Computed values

LAK gives red lead (Pb3O4) (space group P4_2/mbc, tetragonal) (geometry optimized with r2SCAN) a calculated Eg of 1.60 eV. When it is measured, the band gap is 2.1 eV (diffuse reflectance spectroscopy).
revPBE+D3 gives gold monoselenide (AuSe) (space group C2/m, monoclinic) a cell volume per atom of 21.3 Å3/atom. In experiments on it, the volume is 23.02 Å³/atom (diffraction).
MS2 predicts that FeB-type thorium monosilicide has a lattice parameter a of 7.969 angstrom, a length of lattice vector b of 4.056 angstrom and a c of 5.843 angstrom. Experiment gives it a = 7.88, b = 4.15, c = 5.89 Å (diffraction, on the paper's own axes).
BLYP gives InPS4 (space group I-4) a cell volume per atom of 28.8 Å3/atom. Experimentally, it has a volume of 23.87 Å³/atom (diffraction).
r2SCANh gives KAl3(SO4)2(OH)6 (space group R-3m) a ΔEf of -2.02 eV per atom. In experiments on it, the formation enthalpy is -5169.8 kJ/mol (alunite, 298 K, synthetic, almost stoichiometric).
r2SCAN gives europium oxysulfate (Eu2O2(SO4)) (space group C2/c, monoclinic) a lattice parameter a of 13.846 angstrom, a length of lattice vector b of 4.181 angstrom, a c of 8.109 angstrom and a unit cell parameter beta of 107.41 °.
revTPSS gives aluminum arsenide (AlAs) a TO phonon frequency at Γ of 351 1/cm. Experimentally, AlAs (F-43m) has a zone-centre TO phonon of 44.2 meV.
PBEsol gives nickel oxide (NiO) (space group Fm-3m, cubic) a cell volume per atom of 8.7 Å3/atom. Measurements on NiO (Fm-3m) find a volume of 9.12 Å³/atom (diffraction).